Simulation summary

Calculations on tetragonal Sn<sub>5</sub>Fe (space group No. 140) with DFT-LDA yield a density of electronic states g(E) within roughly 0.4 eV on either side of the Fermi level of 0.599 states/eV per atom, a degree of spin polarisation around E<sub>F</sub> of -14.61 % and a largest local spin magnetic moment μ<sub>spin</sub> of 2.081 μ_B. Calculations on hexagonal Ga<sub>2</sub>O<sub>3</sub> (space group No. 194) with LC-ωPBE yield an atomic volume of 10.0 Å3/atom. Experiment gives Ga2O3 (C2/m) a volume of 10.44 Å³/atom (273 K, diffraction). Calculations on rhombohedral Ga<sub>6</sub>InAs<sub>7</sub> (space group No. 160) (same cell size and shape as InGa<sub>6</sub>P<sub>7</sub>) with r2SCAN meta-GGA yield a theoretical direct band gap of 1.116 eV. With HSE06+BSE, we obtain for tetragonal WTl<sub>4</sub>O<sub>5</sub> (space group No. 79) a n(589 nm) with excitonic effects of 3.134. Calculations on triclinic C<sub>10</sub>H<sub>8</sub>Br<sub>2</sub>Cl<sub>2</sub>N<sub>2</sub>Pd (space group No. 2) (at 1 gigapascals) with r²SCAN+D3(BJ) yield a maximum first-shell H–neighbour separation r<sub>max</sub> of 1.080 Å and a relative volume change of -7.116 %. With PET-MAD-S 1.6 (machine-learned potential), we obtain for orthorhombic Be<sub>4</sub>HgS<sub>3</sub>Se<sub>2</sub> (space group No. 44) a bulk elastic modulus of 79 GPa. Calculations on rhombohedral CrB<sub>2</sub> (space group No. 166) (-1.2% isotropic strain within the (10-10) plane) with r2SCAN meta-GGA yield a lattice strain Δd/d<sub>0</sub> of the (10-10) planes of 0.498 %. Calculations on triclinic Si<sub>4</sub>CSn<sub>2</sub>Ge (space group No. 1) (ordered Cm structure with 100% unlike-atom pairs) with PET-OMAD-S (machine-learned potential) yield an atomic volume of 20.4 Å3/atom. With MACE-MPA-0 (machine-learned potential), we obtain for trigonal TiNb<sub>2</sub>Sr<sub>3</sub>O<sub>9</sub> (space group No. 164) an atomic volume of 13.2 Å3/atom. With HSE06 hybrid DFT, we obtain for MnAgIn2Te4 (space group I-42m) a density of electronic states g(E) within roughly 0.2 eV on either side of the Fermi level of 0.299 states/eV per atom, a degree of spin polarisation around E<sub>F</sub> of -26.71 % and a largest local spin magnetic moment μ<sub>spin</sub> of 4.601 μ_B. With HSE06+D3, we obtain for orthorhombic C<sub>2</sub>Cl<sub>4</sub>N<sub>3</sub>P (space group No. 63) (under uniaxial strain of -3% in the [001] direction) a theoretical direct band gap of 4.973 eV, a hole effective mass (harmonic mean over directions) of 1.965 m₀, an E(ε) − E(0) of 1.579 meV per atom and an applied uniaxial stress (σ > 0 for tension) of -0.751 GPa. Calculations on orthorhombic Al<sub>2</sub>CoTeO<sub>8</sub> (space group No. 65) with MS1 yield a theoretical electronic band gap of 0.50 eV. With MACE-MPA-0 (machine-learned potential), we obtain for trigonal Sn<sub>3</sub>Ge<sub>12</sub>Si (space group No. 156) an arithmetic mean of the Voigt and Reuss shear moduli of 31.25 GPa, a Hill-averaged Young's modulus of 80.58 GPa, an elastic stiffness c11 of 104.8 GPa, an elastic stiffness c12 of 44.97 GPa, an elastic stiffness c13 of 37.32 GPa and an elastic stiffness c33 of 125.5 GPa. Calculations on rhombohedral In<sub>2</sub>Ga<sub>2</sub>Co<sub>3</sub> (space group No. 166) (+0.75% isotropic strain within the (10-10) plane) with GGA-PBEsol yield an atomic volume of 14.7 Å3/atom. Calculations on Ga5N3Se3 (space group Pmm2) with r2SCAN meta-GGA yield a density of electronic states g(E) within roughly 0.4 eV on either side of the Fermi level of 0.058 states/eV per atom. Calculations on trigonal WNb<sub>2</sub>Si<sub>3</sub>C<sub>6</sub> (space group No. 156) (under uniaxial strain of -1% in the [1-100] direction) with GGA-PBEsol yield a density of electronic states g(E) within roughly 0.4 eV on either side of the Fermi level of 0.291 states/eV per atom, an E(ε) − E(0) of 1.079 meV per atom and an applied uniaxial stress (σ > 0 for tension) of -2.918 GPa. Calculations on cubic perovskite TaKO<sub>3</sub> (+0.5% isotropic strain within the (110) plane) with HSE06 hybrid DFT yield a ρ of 6.971 g/cm3, a mean NN distance of 2.160 Å, a minimum distance from Ta to its nearest neighbors of 1.996 Å, a maximum first-shell Ta–neighbour separation r<sub>max</sub> of 2.004 Å and a lattice strain Δd/d<sub>0</sub> of the (110) planes of -0.326 %. Experiment gives unstrained TaKO3 (cubic perovskite, Pm-3m) a density of 7.022 g/cm³ (calculated from crystal structure). Calculations on Zr2O (space group P-3m1) with SevenNet-l3i5 (machine-learned potential) (remark: doubtful: it relaxed to a cell whose proportions differ from the given one's by over 8%) yield a formation energy of -1.72 eV/atom. Calculations on rhombohedral IrMg<sub>3</sub>O<sub>6</sub> (space group No. 148) with GGA-PBEsol yield a density of electronic states g(E) within roughly 0.4 eV on either side of the Fermi level of 0.618 states/eV per atom. With GGA-PBEsol, we obtain for rock-salt KBr (space group Fm-3m) (-3% uniaxial strain along [111]) an atomic volume of 34.9 Å3/atom. Measurements on unstrained KBr (Fm-3m) find a volume of 35.69 Å³/atom (diffraction). Calculations on tetragonal CuCa<sub>2</sub>LiO<sub>4</sub> (space group No. 123) with GGA-PBEsol yield a ρ of 3.936 g/cm3, a mean NN distance of 2.009 Å, a unit-cell edge length a of 5.364 Å, a c of 3.147 Å and a mean bond length between the Ca site and its 8 nearest neighbours of 2.465 Å. Calculations on Cu2AuSn (space group R3m) (at 2.5 GPa) with EV93 yield a density of electronic states g(E) within roughly 0.2 eV on either side of the Fermi level of 0.231 states/eV per atom. Calculations on tetragonal Bi<sub>2</sub>UY (space group No. 123) with GGA-PBEsol yield an elastic stiffness c12 of 91.78 GPa, an elastic stiffness c13 of 7.37 GPa, an elastic stiffness c33 of 179.9 GPa, an elastic stiffness c44 of 8.29 GPa, a largest local spin magnetic moment μ<sub>spin</sub> of 2.359 μ_B and a VRH Poisson's ratio of 0.371. With HSE06 hybrid DFT, we obtain for tetragonal TaTi<sub>4</sub>C<sub>5</sub> (space group No. 87) a formation energy of -1.02 eV/atom.